Simulation summary

We ran DFT-r2SCAN on O₆RuSr₂Zr [I4/m] and found that its volume is 13.0 Å³/atom.
When Au₂CuSn₃ [C2/m] is calculated with BLYP, the volume is 24.5 Å³/atom.
We ran DFT-PBE on CaClNSr [R3m] and found that its volume is 21.3 Å³/atom.
When HfO₈SnZr₂ [C222] is calculated with MACE-MPA-0+D3(BJ) (machine-learned potential), the volume is 14.4 Å³/atom.
We ran CHGNet 0.3.0 (machine-learned potential) on MgO₃Zn₂ [P6₃mc] (+3% biaxial strain parallel to (10-10)) and found that its volume is 12.7 Å³/atom.
We ran PET-OMat-S (machine-learned potential) on CoLa₂O₆Zr [P4/mmm] and found that its volume is 13.3 Å³/atom.
When Co₂NiSi₆ [Immm] (under 10 GPa pressure) is calculated with DFT-PBE, the volume is 12.3 Å³/atom.
When unstrained Cl2Mg (R-3m) is measured, the volume is 21.88 Å³/atom (diffraction). We ran MACE-MPA-0+D3(BJ) (machine-learned potential) on CdCl2-type Cl₂Mg (+1.2% biaxial strain parallel to (0001)) and found that its volume is 22.2 Å³/atom.
When ordered Li₄Si₀.₅Ge₀.₅O₄ [Amm2] (+0.8% strain applied along the [010] axis) is calculated with PET-OMAD-S (machine-learned potential), the volume is 9.3 Å³/atom.
We ran DFT-r2SCAN on CrW₄ [R-3m] (-3% biaxial strain parallel to (11-20)) and found that its volume is 14.4 Å³/atom.
We ran DFT-PBE on Al₄Cd₁₅Fe [R3] and found that its volume is 21.2 Å³/atom.
Measurements on Ca2O7Ta2 (Fd-3m) find a volume of 12.67 Å³/atom (diffraction). We ran MACE-MPA-0 (machine-learned potential) on pyrochlore Ca₂O₇Ta₂ and found that its volume is 13.4 Å³/atom.
In experiments on Li3Au (Fm-3m), the volume is 15.64 Å³/atom (diffraction). When Li3Au [Fm-3m] is calculated with DFT (LDA), the volume is 14.0 Å³/atom.
When Y3InN4 [I4/mmm] is calculated with PET-OMAD-S (machine-learned potential), the volume is 13.9 Å³/atom.
We ran MACE-MPA-0 (machine-learned potential) on ordered Si₀.₅Ge₀.₃Sn₀.₂ [R3m] and found that its volume is 23.9 Å³/atom.
We ran DFT-r2SCAN on ordered Sn₀.₅Ge₀.₅S [P4/mmm] and found that its volume is 22.2 Å³/atom.